Simulation summary

Formula, Symmetry, Functional, Result, measured
SnNiC₂O₆, No. 148, PBE+U, largest single-site spin moment (m_max) 1.810 μ_B, -
InSb, P4/mmm, r²SCAN, atomic volume 28.9 A^3/atom, InSb (F-43m): volume 33.85 Å³/atom (diffraction)